According to PBEsol, Ir5Zn2GaAl2 (P4/mmm) has a volume per atom of 13.4 A^3/atom.

At the PBEsol level, Zr2CuAl8 (P4/mmm) shows a volume per atom of 16.6 A^3/atom.

According to r²SCAN, TiNi4PtAl2 (I4/mmm) has a volume per atom of 12.2 A^3/atom.

At the PBEsol level, Sc3P (Cmcm) shows a volume per atom of 19.8 A^3/atom.

At the r²SCAN level, Hf3InB4 (P-6m2) shows a volume per atom of 12.9 A^3/atom.

At the r²SCAN level, Ti2Ta5V2Ge3C6 (P63/mmc) shows a volume per atom of 12.5 A^3/atom.

According to r²SCAN, Ti8Pt5Be11 (Pmm2) has a volume per atom of 12.5 A^3/atom.

When CaAl2O4 (P21/c) is measured, the volume is 12.76 Å³/atom (diffraction). At the r²SCAN level, calcium ferrite-type CaAl2O4 shows a volume per atom of 9.4 A^3/atom.

At the r²SCAN level, LaRuSiF (P4/nmm) shows a volume per atom of 17.8 A^3/atom.

According to r²SCAN, PdTi2Te4 (C2/m) has a volume per atom of 24.5 A^3/atom.

At the r²SCAN level, D022 vanadium trialuminide shows a volume per atom of 14.4 A^3/atom.

Experimentally, NaSi2N3 (Cmc21) has a volume of 10.59 Å³/atom (293 K, diffraction). According to HSEsol, NaSi2N3 (P31) has a volume per atom of 10.3 A^3/atom.

According to r²SCAN, NaY13Mg4Zr2Os2Rh18 (P4/mmm) has a volume per atom of 18.6 A^3/atom.

According to r²SCAN, Pd3In7 (Im-3m) has a volume per atom of 21.4 A^3/atom.

According to r²SCAN, Ta3Re3Si2B (P-62m) has a volume per atom of 13.9 A^3/atom.

According to r²SCAN, HfTiReAl (F-43m) has a volume per atom of 16.8 A^3/atom.